CoMnLi2P2 (P-4m2, tetragonal), ε_biax = +1% in the (001) plane by PBEsol (remark: without LO-TO splitting) => highest zone-center phonon frequency 419 cm-1
NaCa2Nb3O10 (P4/mmm) by PBEsol (remark: doubtful: it includes the strain energy of another functional's geometry) => formation energy -2.81 eV/atom
GaBP2 (R3m, rhombohedral) by PBE => volume 16.1 Å³/atom
TaLi2SbO6 (R3, rhombohedral), under biaxial strain of +2.4% in the (11-20) plane, other dimensions fixed by RPBE => theoretical band gap 2.79 eV
Ni2MnCoFe6 (P4mm, tetragonal) by PBEsol (remark: doubtful) => formation energy 0.03 eV/atom
NbSe2 (I4_1/amd, tetragonal) by PBEsol => density of states within about 0.2 eV of the Fermi level 0.411 states/eV per atom
RuTiBa2O6 (P4/mmm, tetragonal), under an applied pressure of 6 GPa by PBE => volume 12.7 Å³/atom
MoReS2Se2 (P-6m2) by rev-vdW-DF2 => density of states within about 0.2 eV of the Fermi level 0.508 states/eV per atom
Al3Cu3Ni2 (P-6m2, hexagonal) by EAM (force field) (remark: without LO-TO splitting) => highest zone-center phonon frequency 320 cm-1
Cs2GeSnI6 (P4/m, tetragonal) by HSE06@PBE => theoretical smallest direct gap 0.659 eV; vs expt.: Cs2GeSnI6 (alloy, R3m): band gap 1.5 eV (film, optical absorption)
BiTeCl (P6_3mc, hexagonal) by PBE+D3(BJ) (remark: doubtful) => mean electronic relative permittivity 9.500, long-wavelength refractive index (mean over directions) 3.082
BiInAu4 (R3, rhombohedral), under biaxial strain of -4.5% in the (0001) plane, other dimensions fixed by PET-OMat-S+D3(BJ) (machine-learned potential) => energy relative to the unstrained cell 70.27 meV/atom, mean in-plane stress, positive in tension -13.88 GPa